Computed values

1. Pd2Se2TeS (P21): PET-OMAD-S (machine-learned potential) mean atomic volume 22.8 Å³/atom
2. 3R-WS2 (R3m): rev-vdW-DF2 mean atomic volume 18.1 Å³/atom [measured: volume 17.74 Å³/atom (diffraction)]